First-principles data

r²SCAN+rVV10 predicts that the reaction Ru(C6H6)(chd) → Ru(chd)* + C6H6* (Ru(C6H6)(chd) = (benzene)(1,3-cyclohexadiene)ruthenium) at a full inhibitor layer of butanethiol (bound by BuSH → C4H9S* + ½ H2; 5.7 per nm²), less one molecule per cell, on bare Ru(0001) surface (1.57 nm² cell) (remark: not checked against measurements; a structure isn't fully relaxed; from a constrained structure, not a true saddle; the true top may be higher) has a transition-state energy referenced to the reactants at infinite separation of 1.36 eV, a reaction barrier from the adsorbed state of 2.01 eV and a change in transition-state energy due to the inhibitor (inhibited − uninhibited, most favorable site on each) of 4.45 eV.

B3LYP-D4/C-PCM with no outer waters gives aqueous [Cu(SO4)(H2O)5] (octahedral, doublet, ligand bound by 1 sulfuryl O; ligand, in any protonation state: sulfate) a bond length from Cu to the ligand's sulfuryl O of 1.966 Å, a shortest Cu–O(aqua) bond length of 2.033 Å and a length of the longest copper–water bond of 2.373 Å.

r²SCAN+rVV10 gives lone chromium atom on a free-standing one-layer 1H-WSe2 membrane with a small pore of two neighbouring missing Se columns (at the transition state for passing through) a structural deformation energy of the sheet of 2.18 eV.

rev-vdW-DF2 gives solid Hf2(C5H12N3)6Cl2 (C5H12N3 has SMILES CN(C)C(=[N-])N(C)C) (molecular crystal, space group P-1, 1 formula unit per primitive cell) a mean Hf-Cl bond length of 2.536 Å, a mean Hf-N bond length of 2.080 Å, a mean bridged Hf-Hf distance of 3.359 Å, a nearest Cl–H distance between neighboring molecules of 2.61 Å, a nearest N–H distance between neighboring molecules of 2.67 Å and a closest approach of hydrogen atoms in different molecules of 2.24 Å.

ωB97M-V/SMD//B3LYP-D4 predicts that the first transition state in the aqueous oxidation of the Ge-Si bond of GeH2(SiH3)-SiH3 (a cluster model of SiGe) by H2O2 with NH3 (3 further explicit waters, etchant at 1 mol/L, its parts already together, multistep oxidation; at this point: Si-O forms) has a Wiberg bond index of the Ge–Si bond to the leaving group of 0.97, an intrinsic atomic orbital partial charge on the central germanium atom of 0.03 e and a partial charge on the leaving silicon from intrinsic atomic orbital analysis of 0.49 e.

r²SCAN + defect scattering theory gives B on Si's site in NiSi (space group Pnma) (remark: not checked against measurements) an orientationally averaged specific residual resistivity (dilute limit) of 3.07 μΩ cm per at.%, a Δρ0,a/c in the dilute limit of 2.23 μΩ cm per at.%, a b-axis residual resistivity per atomic percent in the dilute limit of 4.00 μΩ cm per at.% and a Δρ0,c per at.% in the dilute limit of 2.98 μΩ cm per at.%.

LAK on r²SCAN geometries predicts that an O atom (bonded to 3 In and 1 Ga; 3.59 Å from the defect) at interstitial H (charge +1; as a hydroxyl; nearest metals Zn at 2.4 Å, In at 2.7 Å, Zn at 2.9 Å, Ga at 3.0 Å and Zn at 3.0 Å) in a-InGaZnO4 obtained at a quenching rate of 3 K ps⁻¹ (remark: such values missed their lab check; a learned potential made the glass; includes a lasting rearrangement of the glass) has a C_Q (e²qQ/h) of ¹⁷O of -1.99 MHz.

LAK + Boltzmann transport with a constant relaxation time predicts that HgTaS2 (space group R-3m, rhombohedral) (r2SCAN structure) (remark: the same calculation in r2SCAN missed its lab check on Hall coefficients for a constant mean free path; without dispersion, so weakly bound layers or chains may lie too far apart; the lattice has imaginary phonons at 295 K in one or more functionals; so anisotropic that a polycrystal's value can lie far from the mean) has an ordinary RH at 295 K (H ∥ a, low-field limit, negative if electron-like) of -2.25 ×10⁻¹⁰ m³/C, an initial slope dρ_H/dB of the ordinary Hall resistivity at 295 K for B ∥ c (negative if electron-like) of -2.84 ×10⁻¹⁰ m³/C and a low-field ordinary Hall constant at 295 K, averaged over field directions (positive if hole-like) of -2.44 ×10⁻¹⁰ m³/C.

LAK on r²SCAN geometries gives an O atom (bonded to 4 Zn; 3.45 Å from the defect) at an O vacancy holding one H (charge +1; as H on metal; the missing O was bonded to 4 Zn; nearest metals Zn at 1.7 Å, Zn at 2.0 Å, Zn at 2.4 Å, Zn at 2.6 Å and Zn at 3.4 Å) in amorphous In-Zn mixed oxide with a molar In-to-Zn ratio of 1:3 (remark: such values missed their lab check; a learned potential made the glass; includes a lasting rearrangement of the glass) a C_Q (e²qQ/h) of ¹⁷O of -1.94 MHz.

ωB97M-V//ωB97X-D3(BJ) predicts that the gas-phase dissociation BH(OiPr)⁻ → BH + OiPr⁻ (remark: not checked against measurements) has a dissociation energy at 0 K of 3.53 eV.

transition-state theory on rev-vdW-DF2//r²SCAN+rVV10 predicts that the reaction O-H* + PH3 → O-PH2* + H2 on a-Al2O3 (7.2 OH/nm²) (1.11 nm² cell, gas at 10 Pa) (remark: this method missed its lab check on sticking probabilities; one patch of a glass that a learned potential made; other bonds change too; the slab has a lower form) has a log10 of the backward rate constant (s⁻¹) at 250 °C of -9.2 and a log10 of the fraction of impinging molecules that react at 250 °C of -22.0.

scalar-relativistic MP2 predicts that an isolated pair of neutral Ni and Te atoms (lowest electronic state found, head-on collision, by centre-of-mass energy) (remark: not checked against measurements; far from CCSD(T), as second order isn't enough) has a closest-approach distance at 10 eV of 1.529 Å.

B2GP-PLYP-D3(BJ)//ωB97X-D3(BJ) gives electron-impact ion-pair formation from gas-phase Mo(C2H4) giving C2H4⁺ + Mo⁻ (remark: not checked against measurements) a 0 K thermochemical limit for the reaction of 10.59 eV.

transition-state theory on optB88-vdW//r²SCAN+rVV10 predicts that (cyclopentadienyl)tris(dimethylamido)hafnium adsorbed on a full inhibitor layer of isopropanol (bound by iPrOH → C3H7O* + ½ H2; 4.0 per nm²) on bare W(110) surface (1.48 nm² cell) (remark: not checked against measurements; with estimated vibrations) has an Arrhenius activation energy for molecular desorption (250 °C) of 0.84 eV, a log10 of the molecular desorption rate constant in s⁻¹ at 150 °C of 9.1, a log10 of the molecular desorption rate constant in s⁻¹ at 250 °C of 11.0 and a log10 of the molecular desorption rate constant in s⁻¹ at 350 °C of 12.3.

PBEsol on r²SCAN geometries predicts that Ir_Ta substitutional defect in amorphous Ta36Si14N50 (mean over sites) (remark: not checked against measurements; a learned potential made the glass; some hops differ from the host atom's; only 1 site gave a value; sites were chosen for an easy hop of the host's atom) has a solute–vacancy binding energy for an adjacent Ta vacancy (positive = attraction) of -0.04 eV.

r²SCAN+rVV10 gives t-HfO2 (space group P42/nmc) co-doped with 12.5% Y and 6.25% Ti on cation sites plus 3.12% compensating V_O per O site (stress-free, one quasi-random Hf26Y4Ti2O62 cell) (remark: not checked against measurements; the tetragonal cell is distorted, and is tetragonal only on average) a shortest axis of the pseudocubic unit cell of 5.073 Å, an intermediate pseudocubic lattice parameter of 5.111 Å and a longest edge of the pseudocubic cell of 5.117 Å.

LDA on r²SCAN+rVV10 geometries gives a free-standing (010) slab of monoclinic (P21/c) HfO2 with 6 cation layers (with 1 H2O taken up on each face per 26 Å² cell) (remark: the same calculation in r2SCAN+rVV10 missed its lab check) a surface energy per unit area (mean of both faces, relative to the crystal and free H2O at 0 K) of 0.6 J m⁻² and an average adsorption energy E_ads per H2O molecule, referenced to the clean slab (negative if favourable) of -1.867 eV.

r²SCAN+rVV10 predicts that the band of the antisymmetric N-H stretch of NH2 bonded to Si (the lower in wavenumber of 2 such; 2 modes per cell) on amorphous Si3N4 with 4.3 NH2 and 4.3 NH per nm² (1.2 nm² cell) (remark: such values missed their lab check in r2SCAN+rVV10; one small patch, and a learned potential made the glass) has an intensity-weighted band centre (harmonic) of 3564 1/cm, an anharmonic wavenumber estimated from a Morse potential of 3407 1/cm and a harmonic wavenumber with deuterium substituted for hydrogen of 2624 1/cm.

r2SCAN predicts that antisite aluminum on the gold sublattice (Al_{Au}) in AuAl (space group P2_1/m, monoclinic) (the 2e Au site whose nearest neighbor is Al at 2.61 Å, cell with β = 92°) has an Ω_rel (supercell size: 240 sites) of 1.0 Å^3, a shortest defect–Au distance of 2.73 Å, a displacement of the Al defect atom from its site center of 0.23 Å and a Q_Bader(Al), defect atom of 0.70 e.

B2GP-PLYP-D3(BJ)//ωB97X-D3(BJ) gives gas-phase negative ion formation via e⁻ + ZrOF → ZrO⁻ + F (remark: not checked against measurements) a 0 K thermochemical limit for the reaction of 5.23 eV.

RPBE predicts that Ta2AlC MAX phase has a length of lattice vector a of 3.1092 Å and a unit-cell parameter c of 14.0318 Å. In experiments on it, a = 3.075, c = 13.83 Å.

DD-RSH-CAM predicts that substitutional silicon on the oxygen site (Si_{O}) in YAG (yttrium aluminium garnet) (remark: an unsure finite-size correction; the host's gap may be too wide) has a (+4/+6) thermodynamic transition level above the valence band edge of 3.48 eV and a (+4/+6) thermodynamic transition level below the conduction band edge of 4.61 eV.

RPBE//rev-vdW-DF2 predicts that the dissociation of adsorbed CH3NCH into adsorbed CH3NC and H on Mo/N-terminated β-Mo2N(001) has an activation energy (Ea) relative to the adsorbed reactant state of 0.49 eV.

HISS gives V_O near the a-Al2O3/a-SiO2 interface (2.1 Å into the amorphous Al2O3 from interface 2, at a site bonded to 3 Al, Fermi level at the VBM of amorphous Al2O3, against O2 molecules) (remark: one site in one model; not checked against measurements) a formation energy of the defect with charge q = 0 of 6.01 eV, a formation energy of the defect with charge q = -1 of 12.00 eV and a formation energy of the defect with charge q = -2 of 18.02 eV.

ωB97M-V//ωB97X-D3(BJ) gives the gas-phase dissociation ScMe2(OH)⁺ → ScMe2⁺ + OH (remark: not checked against measurements) a dissociation energy at 0 K of 3.37 eV.

r²SCAN-D4//PBE0-D3(BJ) predicts that the gas-phase reaction AsEt3 + H2O → AsEt2(OH) + C2H6 (remark: not checked against measurements; the barrier from the reactants' complex may be much higher) has a ΔH‡ (298 K), one step, relative to separated reactants of 234.3 kJ/mol.

RPBE ΔSCF on r²SCAN+rVV10 geometries predicts that a surface Rh atom (bonded to 9 Rh, and to O of the adsorbate; 0.1 Å above the adsorbate-free surface's top heavy atom; one of 3 alike) beside adsorbed atomic O on pristine Rh(111) (coverage 1.01 per nm²) has an EB(Rh 3d5/2) (EF = 0, calibrated to one experimental line) of 307.08 eV and a Rh 3d5/2 chemical shift referenced to the substrate's own Rh 3d5/2 line of -0.14 eV.

HSE06-D3(BJ)//r²SCAN+rVV10 predicts that the etch step (*Ge)2(*GeH)GeH + HCl(g) → (*Ge)2(*GeH)GeCl + H2(g) (HCl replacing H) on H-Ge(100) surface (2×1, 1 H on each dimer atom) (1.28 nm² cell) (remark: its k-points omit Γ, so the gap may be too wide) has a calculated band gap of the thin slab before the reaction step, including surface states of 1.74 eV, a slab HOMO energy vs. vacuum before the reaction step of -5.10 eV, a lowest unoccupied level of the slab relative to the vacuum level before reaction of -3.36 eV, a calculated electronic gap of the thin slab model at the TS geometry, counting surface states of 1.74 eV, a calculated thin-slab band gap including surface states after the reaction step and removal of any gaseous product of 1.75 eV and a top of the slab's occupied states relative to vacuum at the end of the step, with any evolved gas removed of -5.42 eV.

HSE06 on r²SCAN geometries gives an O atom (bonded to 3 In; 3.98 Å from the defect) at an O vacancy (charge +2; the missing O was bonded to 4 In; nearest metals In at 2.1 Å, In at 2.3 Å, In at 2.7 Å, In at 2.9 Å and In at 3.2 Å) in amorphous In-Ga-Zn-O (In:Ga:Zn = 10:1:1) (remark: such values missed their lab check; a learned potential made the glass) a C_Q (e²qQ/h) of ¹⁷O of 3.95 MHz.

LAK on r²SCAN geometries gives an O atom (bonded to 1 In and 2 Ga; 3.21 Å from the defect) at interstitial H (charge +1; as a hydroxyl; nearest metals Ga at 2.5 Å, Zn at 2.6 Å, In at 2.7 Å, Zn at 2.8 Å and In at 3.0 Å) in amorphous In-Ga-Zn oxide (In:Ga:Zn = 2:1:1) (remark: such values missed their lab check; a learned potential made the glass; includes a lasting rearrangement of the glass) a C_Q (e²qQ/h) of ¹⁷O of 5.62 MHz.

r²SCAN+rVV10 predicts that the reaction O(surface) + F2(g) → 2 F(surface) + 1/2 O2(g) on rearranged form of fluorinated rutile TiO2(110), with terminal F and bridging F, after replacing 0.9 O per nm² by 2 F each (1.15 nm² cell) (remark: not checked against measurements; sensitive to the slab's thickness) has a mean energy change of the reaction on going from zero to this coverage of -4.35 eV.

harmonic transition-state theory on optB88-vdW//rev-vdW-DF2 gives CCHCHC* → CHCHC* + C* on the Si-terminated C49-TiSi2(021) surface (a < c < b) (remark: the same calculation in rev-vdW-DF2 missed its lab check on barriers) a log10(kf/s⁻¹) at 200 °C of -0.6, a log10(kf/s⁻¹) at 300 °C of 1.8, a log10(kf/s⁻¹) at 400 °C of 3.5 and a lg(k_rev/s⁻¹) at 300 °C, site-normalised, unit coverages of -2.9.